According to HSE06, trigonal GaAl$_3$AsSb$_3$(11$\bar{2}$0) surface (P3m1, #156) (6.4 Å slab) has a computed E$_g$ (direct) of 1.218 eV.
According to r2SCAN+SOC, an Au$_\text{Ag}$ center (next to 6 Ag and 6 Al) in rhombohedral NiAg$_2$Al$_5$ (R3m, #160) (1 out of 8) has a D(E) averaged from about 0.4 eV below to about 0.4 eV above E$_F$ of 0.403 states/eV per atom.
According to TPSS, a P$_\text{C}$ center (site 4 of 5) in trigonal germanium carbide (P3m1, #156) (1 out of 15) (remark: doubtful: it includes the strain energy of another functional's geometry) has a ΔE$_{sub}$ of 1.57 eV.
At the r2SCAN+D3(BJ) level, a neutral Li$_\text{Cu}$ center in orthorhombic KLiCu$_2$Cl$_4$ (I222, #23) (32-site supercell, all Δμ = 0 relative to the elemental phases) shows an E$_{form}$ of -2.63 eV.
According to PBEsol, monoclinic Sc$_5$Bi$_3$SbTe (Cm, #8) has a heat of formation of -0.90 eV per atom.
At the HISS level, trigonal BaMnP$_2$Se$_8$ (P$\bar{3}$, #147) shows a highest spin magnetic moment among all atomic sites of 3.996 Bohr magnetons.
At the r2SCAN level, a Hf$_\text{Ti}$ center in L12 TiRh$_3$ (1 out of 8) shows a D(E) averaged from about 0.4 eV below to about 0.4 eV above E$_F$ of 0.834 states/eV per atom.
According to MS1, hexagonal TaReSi(10$\bar{1}$0) surface (P$\bar{6}$2m, #189) (11.8 Å slab) has a work function φ of 4.54 eV.
According to r2SCAN+SOC, monoclinic NbMo$_3$As$_6$ (Cm, #8) has a D(E) averaged from about 0.4 eV below to about 0.4 eV above E$_F$ of 0.406 states/eV per atom.
At the PBEsol level, a neutral B$_\text{C}$ center in orthorhombic UB$_2$C (32-site supercell, all Δμ = 0 relative to the elemental phases) shows an E$_{form}$ of 1.08 eV.
According to HSE12s, orthorhombic ZrPd$_8$ (Immm, #71) has a D(E) averaged from about 0.4 eV below to about 0.4 eV above E$_F$ of 0.559 states/eV per atom.
According to r2SCAN, a (001)-oriented film of TaPt$_2$ (~8 Å slab cut parallel to {11-20} of the hexagonal parent structure, with V occupying the outermost Ta sites) has a work function φ of 4.40 eV.
At the r2SCAN level, tetragonal CaY$_2$As$_2$ (P4/mbm, #127) shows a volume of 24.5 Å³ per atom.
According to LDA+SOC, cubic V$_3$W(110) surface (Fm$\bar{3}$m, #225) (4.3 Å slab) has a specific surface energy of 3.09 J/m2.
At the rev-vdW-DF2 level, a nanosheet of orthorhombic WSSe (Pmma, #51) (1L) shows a CBM effective mass of 0.35 m₀.
At the PET-OMat-S (machine-learned potential) level, monoclinic HfTaNiSi$_2$(010) surface (C2/m, #12) (5.7 Å slab) shows a specific surface energy of 2.26 J/m2.
According to rev-vdW-DF2, a nanosheet of CdCl2-type cobalt chloride (1L) has a CBM depth below vacuum of 6.27 eV.
According to PBEsol, Sn substituting for Sb in La5Ni2Sb (Fmmm) (1 in 4) has a ΔE$_{sub}$ of 0.62 eV.
At the r2SCAN+rVV10 level, an I$_\text{Te}$ center (3-fold site) in monoclinic Sn$_2$Ge$_2$Se$_3$Te (Pm, #6) (1 out of 4) shows an a of 9.320 Å, a cell parameter along the b axis of 4.003 Å, a length of lattice vector c of 11.41 Å, a doped-site bond distance d$_{avg}$, averaged over the 3 nearest neighbours of 3.088 Å and a change in cell volume per atom of -0.320 %.
According to BEEF-vdW, the (101) surface of Hf5MoRu4 (P4/mmm) (12.6 Å film) has a work function φ of 3.93 eV.
According to PBEsol, a neutral O vacancy (site 1 of 4) in Cd3Sn3WO12 (R3) (38-atom cell, from the pure elements) has an E$_{form}$ of 2.65 eV.
According to TASK, vanadium at the Al position in orthorhombic alumina (Pbcn, #60) (doped with 6.25% vanadium) has a total magnetization of the cell of 1.995 Bohr magnetons and a highest spin magnetic moment among all atomic sites of 1.956 Bohr magnetons.
At the HSE06 level, a neutral v$_\text{Al}$ center (site 3 of 3) in hexagonal ScAl$_2$N$_3$ (P$\bar{6}$m2, #187) (48-site supercell) (remark: doubtful: the moment doesn't fit the electron count, so bands are partly filled on this k-mesh) shows a computed widest band gap in the vicinity of the Fermi level of 2.782 eV, a computed energy separation between the highest filled and lowest empty states of 0.000 eV, a total magnetization of the cell of 2.5 Bohr magnetons and a highest spin magnetic moment among all atomic sites of 0.445 Bohr magnetons.
At the HSE06 level, a neutral v$_\text{P}$ center (site 1 of 2) in monoclinic ordered GaP$_{0.25}$As$_{0.75}$ (Pm, #6) (32-site supercell, all Δμ = 0 relative to the elemental phases) (remark: doubtful: it includes the strain energy of another functional's geometry) shows an E$_{form}$ of 3.50 eV.
Measurements on AgCu (amorphous) find a density of 9.75 g/cm³ (metallic glass). According to r2SCAN, orthorhombic AgCu (Cmmm, #65) has an a of 5.728 Å, a cell parameter along the b axis of 14.27 Å, a length of lattice vector c of 2.827 Å, a D$_{calc}$ of 9.856 g/cm^3, a mean distance to the closest neighbouring atom of 2.586 Å and a shortest interatomic contact of 2.424 Å.
When AuSO4 (Pbca) is measured, the volume is 14.71 Å³/atom (diffraction). According to PBEsol, AuSO4 (I-4) has a volume of 13.5 Å³ per atom.
According to r2SCAN, Ga substituting for Ge in Hf3Ge (P1) (1 in 8) has an a of 5.439 Å, a cell parameter along the b axis of 8.200 Å, a length of lattice vector c of 8.209 Å, a doped-site bond distance d$_{avg}$, averaged over the 9 nearest neighbours of 2.835 Å and a change in cell volume per atom of 0.175 %.
According to HISS, tetragonal Ta$_2$VO$_6$ (P4$_2$/mnm, #136) (remark: not the ground state) has a computed widest band gap in the vicinity of the Fermi level of 2.393 eV, a computed energy separation between the highest filled and lowest empty states of 2.393 eV and a highest spin magnetic moment among all atomic sites of 2.404 Bohr magnetons.
According to PBEsol, a neutral Cu-on-Al antisite (next to 9 Al and 3 Cu) in TiCuAl2 (P1) (36-atom cell) has a D(E) averaged from about 0.4 eV below to about 0.4 eV above E$_F$ of 0.666 states/eV per atom.
At the HSE06 level, a neutral Pd interstitial in Ca2Pd4AlGe3 (P-4m2) (30-atom cell, from the pure elements) (remark: doubtful: it includes the strain energy of another functional's geometry) shows an E$_{form}$ of 0.51 eV.
At the vdW-DF level, a Ga$_\text{Zn}$ center (next to 1 Se and 3 Te) in orthorhombic HgZn$_3$SeTe$_3$ (Amm2, #38) (1 out of 12) (remark: doubtful: it includes the strain energy of another functional's geometry) shows a ΔE$_{sub}$ of 0.47 eV.
At the PET-OMat-S (machine-learned potential) level, a Ga$_\text{In}$ center (next to 1 In and 3 Te) in hexagonal ordered InTe$_{0.5}$Se$_{0.5}$ (P$\bar{6}$m2, #187) (1 out of 16) (remark: doubtful: it includes the strain energy of another functional's geometry) shows a ΔE$_{sub}$ of -0.04 eV.